Simulation summary

Ga2NP [No. 156], +1.5% uniaxial strain parallel to [11-20] by DFT (PBE) -> average volume per atom 16.2 Å^3/atom
CaFe2P2 [I4/mmm] by r2SCAN meta-GGA -> average volume per atom 14.3 Å^3/atom; vs experiment: volume = 14.84 Å³/atom (diffraction)
ordered InGa0.5Al0.5O3 [No. 146], under biaxial strain of -1.2% in the (0001) plane by SevenNet-l3i5 (machine-learned potential) -> average volume per atom 11.1 Å^3/atom
LiBa5V4O15 [No. 1] by PBE+U -> average volume per atom 13.7 Å^3/atom
cadmium monosulfide (CdS) [No. 160] by PET-MAD-S 1.6 (machine-learned potential) -> average volume per atom 25.4 Å^3/atom; vs experiment: CdS (F-43m): volume = 24.81 Å³/atom (diffraction)
LiYZn6P5 [No. 107], under 1 GPa by DFT-LDA -> average volume per atom 16.5 Å^3/atom
ordered Hg0.5Zn0.5S [No. 156], under biaxial strain of +2% in the (11-20) plane by PET-OMat-S (machine-learned potential) -> average volume per atom 23.9 Å^3/atom
MnFeNi6 [No. 123] by MACE-MPA-0 (machine-learned potential) -> average volume per atom 11.3 Å^3/atom
Cd2Zn2PbGeO8 [No. 25] by r2SCAN meta-GGA -> average volume per atom 12.6 Å^3/atom
Mg5ZnO6 [C2/m] by rigid-ion Morse (force field) -> average volume per atom 9.4 Å^3/atom
ordered SnS0.25Se0.75 [No. 6], under 6 GPa by optB88-vdW -> average volume per atom 25.0 Å^3/atom
Bi2Sb2Se3Te3 [R3m], -1% uniaxial strain along [11-20] by PET-OMAD-S+D3(BJ) (machine-learned potential) -> average volume per atom 28.0 Å^3/atom
ordered SnSe0.5Te0.5 [No. 166] by PET-OMat-S (machine-learned potential) -> average volume per atom 30.2 Å^3/atom
Ti2NbVN4 [No. 12] by GFN1-xTB (tight binding) -> average volume per atom 8.2 Å^3/atom
In5ScN6 [P31m] by PET-OMat-S+D3(BJ) (machine-learned potential) -> average volume per atom 15.5 Å^3/atom
AlB2-type magnesium diboride, under 3 GPa by PET-OMAD-S (machine-learned potential) -> average volume per atom 9.3 Å^3/atom; vs experiment: MgB2 (P6/mmm) at ambient pressure: volume = 9.68 Å³/atom (diffraction)
ordered Si0.5Ge0.5 [No. 194] by DFT (PBEsol) -> average volume per atom 17.6 Å^3/atom
SnSi4Ge5 [R3m], +2% biaxial strain in the (0001) plane by MACE-MPA-0 (machine-learned potential) -> average volume per atom 23.7 Å^3/atom
Sr2SnTiO6 [No. 123], input structure in space group P4/mmm by rigid-ion Morse (force field) -> average volume per atom 12.8 Å^3/atom
BiSbTe3 [R3m] by MACE-MPA-0+D3(BJ) (machine-learned potential) -> average volume per atom 32.7 Å^3/atom
CoCu [No. 187], under biaxial strain of -1.6% in the (11-20) plane by DFT (PBEsol) -> average volume per atom 10.7 Å^3/atom
BiAl3O6 [No. 146] by BLYP -> average volume per atom 10.6 Å^3/atom
La4O4SSe [No. 10] by DFT (PBEsol) -> average volume per atom 19.7 Å^3/atom
ordered Cd0.5Hg0.5S0.5Se0.5 [No. 156], +0.8% uniaxial strain parallel to [0001] by MACE-MPA-0 (machine-learned potential) -> average volume per atom 28.7 Å^3/atom
HfWO5 [No. 12], Cm site ordering, fraction of unlike pairs = 71% by DFT (PBE) -> average volume per atom 14.1 Å^3/atom
BaPbTi2O6 [No. 99] by SevenNet-l3i5 (machine-learned potential) -> average volume per atom 13.4 Å^3/atom
MnNiP [No. 189], under biaxial strain of -1.6% in the (0001) plane by PET-OMat-S (machine-learned potential) -> average volume per atom 11.2 Å^3/atom
bismuth(I) iodide (BiI) [No. 221] by PBE+D3(BJ) -> average volume per atom 31.5 Å^3/atom; vs experiment: BiI (C2/m): volume = 39.31 Å³/atom (diffraction)
Ta4Nb2N3 [No. 8] by PET-OMat-S (machine-learned potential) -> average volume per atom 13.6 Å^3/atom
CoAgAlAs [Pm], -1.5% biaxial strain in the (001) plane by DFT (PBE) -> average volume per atom 15.4 Å^3/atom
ZrCu [Pm-3m], -0.75% biaxial strain in the (001) plane by r2SCAN meta-GGA -> average volume per atom 17.2 Å^3/atom
AlNbP2Cl2 [No. 10] by DFT (PBE) -> average volume per atom 19.4 Å^3/atom